First-principles data

As₃BiGa₄ (P4̄3m) | DFT-PBEsol | lattice constant a 5.850 Å | density 5.909 g/cm³ | mean distance to the nearest neighbour 2.517 Å | shortest distance from Bi to its first shell of neighbours 2.645 Å | longest distance from Bi to its first shell of neighbours 2.645 Å
AlIn₆Sb₇ (R3m) | DFT-r2SCAN | lattice constant a 4.600 Å | lattice constant c 78.80 Å | density 5.410 g/cm³ | mean distance to the nearest neighbour 2.800 Å
C₁₀H₈Cl₂AgI₂N₂ (P1̄), -2.4% biaxial strain in the (001) plane | r²SCAN+D3(BJ) | lattice constant a 3.937 Å | lattice constant b 8.222 Å | lattice constant c 10.37 Å | density 2.956 g/cm³ | mean distance to the nearest neighbour 1.365 Å | shortest distance from Cl to its first shell of neighbours 2.487 Å
F₆InSb (C2/m) | DFT-r2SCAN | lattice constant a 9.962 Å | lattice constant b 6.039 Å | lattice constant c 5.746 Å | density 4.112 g/cm³ | mean distance to the nearest neighbour 2.099 Å | β of the conventional cell 125.0 °
AlPd₈ (I4/mmm) | DFT-r2SCAN | lattice constant a 8.280 Å | lattice constant c 3.874 Å | density 10.98 g/cm³ | mean distance to the nearest neighbour 2.718 Å | shortest distance from Pd to its first shell of neighbours 2.705 Å | longest distance from Pd to its first shell of neighbours 2.820 Å
FePd₁₂Pt₃ (P4/mmm) | DFT-PBEsol | lattice constant a 3.866 Å | lattice constant c 15.49 Å | density 13.76 g/cm³ | mean distance to the nearest neighbour 2.713 Å | shortest distance from Pd to its first shell of neighbours 2.679 Å | longest distance from Pd to its first shell of neighbours 2.781 Å
Mg₄O₁₆Te₃W (C2), -2% biaxial strain in the (001) plane | DFT-HSE06 | lattice constant a 9.196 Å | lattice constant b 11.01 Å | lattice constant c 6.684 Å | density 5.984 g/cm³ | mean distance to the nearest neighbour 1.891 Å | shortest distance from Te to its first shell of neighbours 1.827 Å
IrMn (P4/mmm), +0.5% biaxial strain in the (001) plane | DFT-PBEsol | lattice constant a 2.674 Å | lattice constant c 3.565 Å | density 16.11 g/cm³ | mean distance to the nearest neighbour 2.598 Å | shortest distance from Mn to its first shell of neighbours 2.598 Å | longest distance from Mn to its first shell of neighbours 2.674 Å; vs measured: unstrained IrMn (P4/mmm): a = 2.726, c = 3.643 Å (diffraction)
Mo₃S₄TaTe₄ (Pm) | r²SCAN+D3(BJ) | lattice constant a 5.844 Å | lattice constant b 3.360 Å | lattice constant c 13.56 Å | density 6.909 g/cm³ | mean distance to the nearest neighbour 2.521 Å | β of the conventional cell 90.27 °
CGe₃Si₆ (R3m), +1% biaxial strain in the (0001) plane | DFT-r2SCAN | lattice constant a 3.798 Å | lattice constant c 46.06 Å | density 3.449 g/cm³ | mean distance to the nearest neighbour 2.250 Å | shortest distance from Si to its first shell of neighbours 1.909 Å | longest distance from Si to its first shell of neighbours 2.391 Å
ordered Ba₀.₂₅Sr₀.₇₅O (Cmmm) | DFT-r2SCAN | lattice constant a 7.459 Å | lattice constant b 10.53 Å | lattice constant c 3.720 Å | density 5.274 g/cm³ | mean distance to the nearest neighbour 2.607 Å
langasite-type Ga₅La₃O₁₄Sn, -2% biaxial strain in the (0001) plane | DFT-HSE06 | lattice constant a 8.115 Å | lattice constant c 5.241 Å | density 6.155 g/cm³ | mean distance to the nearest neighbour 1.919 Å | shortest distance from Ga to its first shell of neighbours 1.805 Å | longest distance from Ga to its first shell of neighbours 1.860 Å; vs measured: unstrained Ga5La3O14Sn (P321): a = 8.251, c = 5.146 Å (structure refinement)
Ta₇W (Cmmm) | DFT-r2SCAN | lattice constant a 6.578 Å | lattice constant b 13.18 Å | lattice constant c 3.285 Å | density 16.92 g/cm³ | mean distance to the nearest neighbour 2.827 Å | shortest distance from W to its first shell of neighbours 2.805 Å
AuGaGe₄Sb₄ (P2), at 3 GPa | DFT-PBEsol | lattice constant a 6.236 Å | lattice constant b 6.000 Å | lattice constant c 6.138 Å | density 8.046 g/cm³ | mean distance to the nearest neighbour 2.670 Å | mean distance from the Ga site to its 8 nearest neighbours 2.804 Å
PbRb₂Te₂ (Ibam), +1.5% biaxial strain in the (001) plane | DFT-HSE06 | lattice constant a 8.608 Å | lattice constant b 14.93 Å | lattice constant c 7.578 Å | density 4.320 g/cm³ | mean distance to the nearest neighbour 3.384 Å | shortest distance from Te to its first shell of neighbours 3.158 Å
C₄H₁₂CuN₂O₄ (P2₁/c), at 2 GPa | HSE06+D3 | lattice constant a 5.261 Å | lattice constant b 10.03 Å | lattice constant c 6.909 Å | density 2.035 g/cm³ | mean distance to the nearest neighbour 1.146 Å | shortest distance from Cu to its first shell of neighbours 1.952 Å; vs measured: C4H12CuN2O4 (P21/c): a = 5.452, b = 10.22, c = 7.518 Å (single crystal, 295 K, single-crystal X-ray diffraction, on the paper's own axes)